Simulation summary

| Formula | Symmetry | Functional | Remark | Result | experimental value |
|---|---|---|---|---|---|
| baddeleyite-type TaNO | - | LDA | - | volume 10.4 Å³ per atom | volume = 10.76 Å³/atom (diffraction) |
| NbRh<sub>2</sub>Cu | P4/mmm | PBEsol+SOC | - | density of states within about 0.2 eV of the Fermi level 0.245 states/eV per atom | - |
| Rb<sub>2</sub>In<sub>4</sub>IClBr<sub>4</sub> | Cmmm | r2SCAN | - | electron effective mass 0.38 electron masses | - |
| HfPt<sub>2</sub>Se<sub>4</sub>Te<sub>2</sub> | P-3m1 | r²SCAN+rVV10 | - | volume 24.2 Å³ per atom | - |
| Sr<sub>2</sub>AgMg | Amm2 | PBEsol | - | volume 33.8 Å³ per atom | - |
| WGeSi | C2/c | r2SCAN | - | density 11.07 g/cm³; mean distance to the nearest neighbour 2.618 Å; lattice constant a 4.661 Å; lattice constant b 8.119 Å; lattice constant c 5.072 Å; β of the conventional cell 117.2 ° | - |
| wurtzite CdO | - | HISS | - | computed smallest direct gap 1.883 eV | CdO (Fm-3m): smallest direct gap = 2.26 eV (polycrystal, optical, degenerate n-type, annealed at 900 C, Burstein shifted, photocurrent spectroscopy) |
| GaAlNP | R3m | HSE06 | without LO-TO splitting | highest zone-center phonon 720 cm⁻¹ | - |